Simulation summary

Ga4PAsSb2 (Amm2); SevenNet-0 (machine-learned potential); bulk modulus 48 GPa
triclinic C20H16 (P-1), at 1.5 GPa; HSE06+D3; volume 8.3 Å³ per atom [experimental value: C20H16 (P-1) at ambient pressure: volume 9.36 Å³/atom (143 K, diffraction)]